compound & space group & system & theory & remark & result & measured \\
\hline
wolframite-type MgWO4 & P2/c & gap: HSE06, wavelength: 589, thickness: 500 & an independent-particle absorption spectrum (r2SCAN, shifted to HSE06's gap) & - & theoretical absorption onset relative to the band gap 0.08 eV; n(589 nm) 2.14; birefringence at a wavelength of 589 nm 0.109 & refractive index 2.167 (at 1064 nm, greatest principal value, prisms) \\
Ga2BaSiS6 & P1 & - & an independent-particle absorption spectrum (r2SCAN, shifted to HSE06's gap) & - & theoretical absorption onset relative to the band gap 0.47 eV; birefringence at a wavelength of 589 nm 0.050; n(589 nm) 2.36 & - \\
barium niobium oxide (Ba2Nb2O7) & P-1 & gap: G0W0, wavelength: 800, thickness: 500 & an independent-particle absorption spectrum (r2SCAN, shifted to G0W0's gap) & - & theoretical absorption onset relative to the band gap 0.05 eV; n(800 nm) 1.83; birefringence at a wavelength of 800 nm 0.039 & - \\
calcium ruthenium oxide (Ca3Ru2O9) & P-1 & - & an independent-particle absorption spectrum (r2SCAN, shifted to HSE06's gap) & - & theoretical absorption onset relative to the band gap 0.11 eV; birefringence at a wavelength of 589 nm 0.617; n(589 nm) 2.71 & - \\
zircon-type VLuO4 & - & gap: HSE06, wavelength: 589, thickness: 500 & an independent-particle absorption spectrum (r2SCAN, shifted to HSE06's gap) & - & theoretical absorption onset relative to the band gap 0.26 eV; n(589 nm) 2.12; birefringence at a wavelength of 589 nm 0.173 & - \\
BiYCaSrO6 & P-1 & gap: own, wavelength: 589, thickness: 500 & DFT (r2SCAN) & - & theoretical absorption onset relative to the band gap 0.40 eV; theoretical E_P at the smallest direct gap 0.07 eV; n(589 nm) 2.17; birefringence at a wavelength of 589 nm 0.025 & - \\
Ag2HgSiSe2S2 & Pmn21 & - & an independent-particle absorption spectrum (r2SCAN+rVV10, shifted to HSE06's gap) & - & theoretical absorption onset relative to the band gap 0.43 eV; birefringence at a wavelength of 589 nm 0.333; n(589 nm) 2.92 & - \\
lead gallium oxide (PbGa2O5) & Cmcm & gap: HSE06, wavelength: 589, thickness: 500 & an independent-particle absorption spectrum (r2SCAN, shifted to HSE06's gap) & - & theoretical absorption onset relative to the band gap 0.69 eV; n(589 nm) 2.13; birefringence at a wavelength of 589 nm 0.196 & - \\
strontium titanium oxide (SrTi2O5) & Pnma & gap: own, wavelength: 589, thickness: 500 & DFT (r2SCAN) & - & theoretical absorption onset relative to the band gap 0.18 eV; theoretical E_P at the smallest direct gap 0.00 eV; n(589 nm) 2.10; birefringence at a wavelength of 589 nm 0.096 & - \\
perovskite InLaO3 & - & - & an independent-particle absorption spectrum (r2SCAN+rVV10, shifted to HSE06's gap) & - & theoretical absorption onset relative to the band gap 0.45 eV; birefringence at a wavelength of 589 nm 0.032; n(589 nm) 2.09 & - \\
scandium oxide (ScO2) & C2/m & - & an independent-particle absorption spectrum (r2SCAN, shifted to HSE06's gap) & - & theoretical absorption onset relative to the band gap 0.18 eV; birefringence at a wavelength of 589 nm 0.183; n(589 nm) 2.05 & - \\
zinc gold fluoride (Zn2AuF5) & Cmcm & gap: own, wavelength: 589, thickness: 500 & DFT (r2SCAN) & - & theoretical absorption onset relative to the band gap 1.14 eV; theoretical E_P at the smallest direct gap 0.00 eV; n(589 nm) 1.65; birefringence at a wavelength of 589 nm 0.007 & - \\
TiGeO4 & Cmmm & - & an independent-particle absorption spectrum (r2SCAN, shifted to HSE06's gap) & - & theoretical absorption onset relative to the band gap 0.70 eV; birefringence at a wavelength of 589 nm 0.168; n(589 nm) 2.27 & - \\
chalcopyrite InLiTe2 & - & - & an independent-particle absorption spectrum (r2SCAN+rVV10, shifted to HSE06's gap) & - & theoretical absorption onset relative to the band gap 0.08 eV & - \\
Y2Sr3Ge3O12 garnet & - & - & an independent-particle absorption spectrum (r2SCAN, shifted to HSE06's gap) & - & theoretical absorption onset relative to the band gap 0.21 eV; birefringence at a wavelength of 589 nm 0.000; n(589 nm) 1.81 & - \\
Zr3O3N2 & Cmcm & - & an independent-particle absorption spectrum (r2SCAN+rVV10, shifted to HSE06's gap) & - & theoretical absorption onset relative to the band gap 0.14 eV; birefringence at a wavelength of 589 nm 0.189; n(589 nm) 2.33 & - \\
orthorhombic perovskite GaNdO3 & - & gap: HSE06, wavelength: 589, thickness: 500 & an independent-particle absorption spectrum (r2SCAN, shifted to HSE06's gap) & 4f levels left out & theoretical absorption onset relative to the band gap 0.11 eV; n(589 nm) 2.07; birefringence at a wavelength of 589 nm 0.035 & - \\
orthorhombic W3Sc2O12 & - & - & an independent-particle absorption spectrum (r2SCAN, shifted to HSE06's gap) & - & theoretical absorption onset relative to the band gap 0.12 eV; birefringence at a wavelength of 589 nm 0.010; n(589 nm) 1.81 & - \\
stannite-type ZnCu2GeS4 & - & - & an independent-particle absorption spectrum (r2SCAN, shifted to HSE06's gap) & - & theoretical absorption onset relative to the band gap 0.04 eV; birefringence at a wavelength of 589 nm 0.345; n(589 nm) 2.93 & ZnCu2GeS4 (phase not stated): refractive index 2.65 (at 886 nm, at photon energy 1.4 eV) \\
Ruddlesden-Popper SnBa2O4 & I4/mmm & gap: HSE06, wavelength: 589, thickness: 500 & an independent-particle absorption spectrum (r2SCAN, shifted to HSE06's gap) & - & theoretical absorption onset relative to the band gap 0.39 eV; n(589 nm) 1.98; birefringence at a wavelength of 589 nm 0.043 & - \\
cesium beryllium oxide (Cs2BeO2) & P21/c & - & an independent-particle absorption spectrum (r2SCAN+rVV10, shifted to HSE06's gap) & - & theoretical absorption onset relative to the band gap 0.53 eV; birefringence at a wavelength of 589 nm 0.057; n(589 nm) 1.79 & - \\
ordered Ga0.5Al0.5N & Pmc21 & - & an independent-particle absorption spectrum (r2SCAN, shifted to HSE06's gap) & - & theoretical absorption onset relative to the band gap 0.02 eV; birefringence at a wavelength of 589 nm 0.034; n(589 nm) 2.15 & - \\
orthorhombic InS & - & - & an independent-particle absorption spectrum (r2SCAN+rVV10, shifted to HSE06's gap) & - & theoretical absorption onset relative to the band gap 0.62 eV; birefringence at a wavelength of 589 nm 0.609; n(589 nm) 3.22 & - \\
CrVO4-type TiPO4 & - & gap: HSE06, wavelength: 193, thickness: 500 & an independent-particle absorption spectrum (r2SCAN+U, shifted to HSE06's gap) & - & theoretical absorption onset relative to the band gap 0.21 eV; n(193 nm) 1.94; birefringence at a wavelength of 193 nm 0.315 & - \\